When trigonal TiVBr6 (P-31m, no. 162) is calculated with PET-OMat-S+D3(BJ) (machine-learned potential), the formation energy per atom is -1.34 eV/atom.
We ran HSE on Cu (Fm-3m) (-1% uniaxial strain along [110]) and found that its computed VBM–CBM gap is 0.00 eV. In experiments on unstrained Cu (Fm-3m), the band gap is 0 eV (a metal, no gap).
We ran HSE03+SOC on tetragonal NbRuNiAl (I-4m2, no. 119) (pressure: 4 GPa) and found that its computed VBM–CBM gap is 0.00 eV.
When Ba2AuO2Cl (R-3m) (-1% biaxial strain in the (11-20) plane) is calculated with HSE, the computed VBM–CBM gap is 3.52 eV.
When cubic BaSrLuBiO6 (F-43m, no. 216) is calculated with OFR2 (remark: doubtful), the hole effective mass (harmonic mean over directions) is 0.914 m_e.
When orthorhombic AgGaSSe (I2_12_12_1, no. 24) (same cell size and shape as AgInSSe) is calculated with HSE, the computed direct gap E_g,dir is 1.477 eV. Experimentally, AgGaSSe (alloy, I-42d) has a band gap of 2.33 eV (nanostructure, UV-vis absorption edge extrapolation).
We ran N12-SX on triclinic SO2 (P1, no. 1) (pressure: 1 GPa) and found that its computed VBM–CBM gap is 4.26 eV.
When rhombohedral Y2In2S (R-3m, no. 166) ((0001) plane strained biaxially by -1%) is calculated with PET-MAD-S 1.6 (machine-learned potential), the E(ε) − E(0) is 1.365 meV per atom and the mean in-plane stress (negative in compression) is -0.873 GPa.
When orthorhombic RbInSe (Cmcm, no. 63) (uniaxial [010] strain of +1%) is calculated with r²SCAN, the V/N is 34.1 Å³ per atom.
When SrSnS2 (P21/m) is calculated with GGA-PBEsol, the computed direct gap E_g,dir is 0.596 eV.
We ran r²SCAN on trigonal YInGa2N4 (P3m1, no. 156) (remark: without LO-TO splitting) and found that its highest-frequency Γ mode without LO–TO splitting is 678 1/cm.
When tetragonal ordered NdP0.5Sb0.5 (P4/mmm, no. 123) is calculated with GGA-PBEsol (remark: not the ground state; doubtful), the average DOS within approximately ±0.2 eV of the Fermi level is 1.929 states/eV per atom.
When monoclinic RbK3AuICl2 (Pm, no. 6) is calculated with r²SCAN, the electron band mass is 0.60 m_e.
We ran r²SCAN on SrPb2Bi (P4/mmm) (+1.6% biaxial strain in the (110) plane) (remark: without LO-TO splitting) and found that its highest-frequency Γ mode without LO–TO splitting is 124 1/cm.
When FrK2F3 (P-3m1) is calculated with DD-RSH-CAM, the computed direct gap E_g,dir is 11.02 eV.
When monoclinic Ta3NbAsN3 (Cm, no. 8) is calculated with GGA-PBEsol, the average DOS within approximately ±0.2 eV of the Fermi level is 0.073 states/eV per atom.
When orthorhombic Ga4AlSb3As2 (Imm2, no. 44) is calculated with LDA, the V/N is 25.8 Å³ per atom.
When cubic AgTlInAlF6 (F-43m, no. 216) is calculated with HSE, the theoretical density is 5.951 g/cm³, the mean nearest-neighbour distance is 2.132 Å, the length of lattice vector a is 8.591 Å, the mean interatomic distance between thallium and its 12 nearest neighbouring atoms is 3.055 Å and the mean interatomic distance between indium and its 12 nearest neighbouring atoms is 3.055 Å.
When rhombohedral GaAlB2N4 (R3m, no. 160) is calculated with GGA-PBEsol, the elastic stiffness coefficient c13 is 107.3 GPa, the elastic stiffness coefficient c33 is 677.9 GPa, the elastic stiffness coefficient c44 is 115.7 GPa, the Hill-averaged Poisson ratio is 0.271, the H_V (empirical estimate) is 20.60 GPa and the speed of sound (longitudinal, polycrystalline) is 10.01 km s⁻¹.
We ran r²SCAN on tetragonal Mg6LaHf (P4/mmm, no. 123) and found that its ρ(300 K) is 29.3 μΩ-cm.
When monoclinic CuNiGe3O8 (Cm, no. 8) is calculated with GGA-PBEsol (remark: doubtful: the gap is so narrow that the bands may be inverted), the electron band mass is 4.04 m_e.
We ran PET-OMat-S (machine-learned potential) on monoclinic ordered Sn0.5Ge0.25Si0.25 (C2, no. 5) (uniaxial [100] strain of -1.2%) and found that its V/N is 28.4 Å³ per atom.
We ran AM05 on tetragonal ordered IrIn0.5Ga0.5 (P4/mmm, no. 123) and found that its formation energy per atom is -0.26 eV/atom.
When Al4PAs3 (P-4m2) (+1% biaxial strain in the (001) plane) is calculated with GGA-PBEsol, the V/N is 22.5 Å³ per atom.